SevenNet-l3i5 (machine-learned potential) gives the chromium cobalt nickel boride CrCoNi2B4 (Pm) a Hill shear modulus of 86.02 GPa, an E_VRH of 232.5 GPa, a Poisson's ratio from the Hill-averaged bulk and shear moduli of 0.351, a longitudinal acoustic velocity (polycrystalline average) of 7.394 km/s, a polycrystalline transverse sound velocity of 3.540 km/s and a Debye temperature derived from elastic moduli of 587.4 K. As measured, unstrained AlSb (sphalerite, F-43m) has a band gap of 1.58 eV (300 K, indirect). PBE0 gives zinc blende AlSb (+4.5% biaxial strain in the (111) plane, other dimensions held) a theoretical energy gap of 1.79 eV. Experiment gives Fe (Im-3m) a Debye temperature of 470 K (compiled low-temperature limit). LDA predicts that α-Fe has a Debye temperature derived from elastic moduli of 553.5 K. PET-OMAD-S (machine-learned potential) predicts that the barium strontium hafnium oxide BaSrHf2O6 (Fm-3m) (+1.5% biaxial strain in the (001) plane) has a strain energy E_s of 7.116 meV/atom and a half-trace of the in-plane stress tensor (compression negative) of 5.254 GPa.